PET-OMat-S (machine-learned potential) run on ZrSn3S8 (R-3m) (remark: without LO-TO splitting) finished: maximum zone-center phonon frequency (no LO-TO splitting) = 311 cm^-1
GGA-PBE run on low quartz (SiO2) (remark: without LO-TO splitting) finished: maximum zone-center phonon frequency (no LO-TO splitting) = 1137 cm^-1 [expt.: highest zone-centre phonon = 1157 cm⁻¹ (1.5 K, infrared reflectivity fit)]
GGA-PBE run on B2 TiRu (Pm-3m, No. 221), +3.6% (111) biaxial strain, out-of-plane dimension fixed (remark: without LO-TO splitting) finished: maximum zone-center phonon frequency (no LO-TO splitting) = 193 cm^-1
r²SCAN+rVV10 run on MoSeTe (R3m, No. 160) (remark: without LO-TO splitting) finished: maximum zone-center phonon frequency (no LO-TO splitting) = 321 cm^-1
GGA-PBEsol run on InGaP2 (P3m1, No. 156), -4.5% (0001) biaxial strain, out-of-plane dimension fixed (remark: without LO-TO splitting) finished: maximum zone-center phonon frequency (no LO-TO splitting) = 406 cm^-1 [expt.: unstrained InGaP2 (alloy, F-43m): highest zone-centre phonon = 372 cm⁻¹ (infrared transmission)]
vdW-DF-cx run on In2AlN3 (P-3m1, No. 164) (remark: without LO-TO splitting) finished: maximum zone-center phonon frequency (no LO-TO splitting) = 604 cm^-1
GGA-PBE run on HfZrCN (P3m1, No. 156) (remark: without LO-TO splitting) finished: maximum zone-center phonon frequency (no LO-TO splitting) = 682 cm^-1
GGA-PBE run on cubic BaF2 (Fm-3m, No. 225), ε = +1.6% along [111], all other strain components zero (remark: without LO-TO splitting) finished: maximum zone-center phonon frequency (no LO-TO splitting) = 225 cm^-1 [expt.: unstrained BaF2 (fluorite, Fm-3m): highest zone-centre phonon = 240.9 cm⁻¹ (single crystal, 300 K, Raman spectroscopy)]